Within DFT (PBEsol), CoPtNi2Si4 (Pm) (-1.2% biaxial strain in the (001) plane) is found to have a mean atomic volume of 12 Å³ per atom.
Within DFT (PBEsol), the Fe-Co-Pd-Ni compound FeCoPdNi (Pmmm) (uniaxially strained by -1.5% along [010]) is found to have a mean atomic volume of 12 Å³ per atom.
CeLaCo₂Si₂ (cerium lanthanum cobalt silicide) (P4mm) ((001) in-plane biaxial strain of -0.5%) was studied in PET-OMat-S (machine-learned potential), where its mean atomic volume equals 19 Å³ per atom.
Within SevenNet-0 (machine-learned potential), Sr₂MgPb₂O₇ (strontium magnesium lead oxide) (P4̄2₁m) is found to have a mean atomic volume of 18 Å³ per atom.
Within PET-MAD-S 1.6 (machine-learned potential), ZrTi2NbN4 (P2/m) is found to have a mean atomic volume of 10 Å³ per atom.
Within PET-MAD-S 1.6 (machine-learned potential), Pd2SiGe (P21) is found to have a mean atomic volume of 15 Å³ per atom.
Within PET-MAD-S 1.6 (machine-learned potential), magnesium tin nitride (R3m) ((112̄0) in-plane biaxial strain of +2%) is found to have a mean atomic volume of 15 Å³ per atom.
Within SevenNet-l3i5+D3(BJ) (machine-learned potential), Pb₃ZrTi₂O₉ (lead zirconium titanium oxide) (Pm) is found to have a mean atomic volume of 14 Å³ per atom.
Within DFT (PBEsol), VRu2TaO8 (Cmm2) is found to have a mean atomic volume of 10 Å³ per atom.
InTi₂C MAX phase was studied in DFT (PBEsol), where its mean atomic volume equals 15 Å³ per atom.
Within GFN1-xTB (tight binding), MnP-type nickel monosilicide ((001) in-plane biaxial strain of +1%) (remark: doubtful: it relaxed to a cell whose proportions differ from the given one's by over 8%) is found to have a mean atomic volume of 14 Å³ per atom. Experimentally, unstrained NiSi (Pnma) has a volume of 12.10 Å³/atom (diffraction).
WMoS3Se (P3m1) was studied in PET-OMAD-S+D3(BJ) (machine-learned potential), where its mean atomic volume equals 17 Å³ per atom.
Within DFT (PBE), Ta₄Co₂B (tantalum cobalt boride) (Fd3̄m) is found to have a mean atomic volume of 14 Å³ per atom.
Within PET-OMat-S+D3(BJ) (machine-learned potential), strontium zirconium trioxide (Imma) ((001) in-plane biaxial strain of -2.4%) is found to have a mean atomic volume of 13 Å³ per atom. In the lab, unstrained SrZrO3 (Pnma) shows a volume of 13.79 Å³/atom (diffraction).
NaLiNb2O6 (R3) (+1% biaxial strain in the (11-20) plane) was studied in DFT (PBEsol), where its mean atomic volume equals 12 Å³ per atom.
MoNi2Sn (Fm-3m) (+1% biaxial strain in the (001) plane) was studied in MACE-MPA-0 (machine-learned potential), where its mean atomic volume equals 14 Å³ per atom.
Within DFT (PBE), PbCdTe₂ (lead cadmium telluride) (R3̄m) is found to have a mean atomic volume of 32 Å³ per atom.
Within PBE+D3(BJ), zirconium(I) bromide (R3̄m) is found to have a mean atomic volume of 25 Å³ per atom. When it is measured, the volume is 24.86 Å³/atom (diffraction).
Within Stillinger-Weber (force field), ordered ZnS₀.₈₇₅Se₀.₁₂₅ (P3m1) is found to have a mean atomic volume of 20 Å³ per atom.
Within PET-OMat-S (machine-learned potential), FeCoSi₄ (iron cobalt silicide) (R3̄m) (uniaxially strained by +1.2% along [11̄00]) is found to have a mean atomic volume of 13 Å³ per atom.
Within DFT (PBEsol), K2LiVS4 (Fddd) is found to have a mean atomic volume of 25 Å³ per atom.
CuPt-ordered In₀.₅Ga₀.₅Sb (R3m) ((0001) in-plane biaxial strain of -2.25%) was studied in PET-OMat-S (machine-learned potential), where its mean atomic volume equals 32 Å³ per atom.
Within PET-OMat-S (machine-learned potential), Ba₂MnTaO₆ (barium manganese tantalum oxide) (P4/mmm) is found to have a mean atomic volume of 14 Å³ per atom.
Sr2ZrTiO6 (I4/m) (-2.25% uniaxial strain along [110]) was studied in rigid-ion Morse (force field), where its mean atomic volume equals 13 Å³ per atom.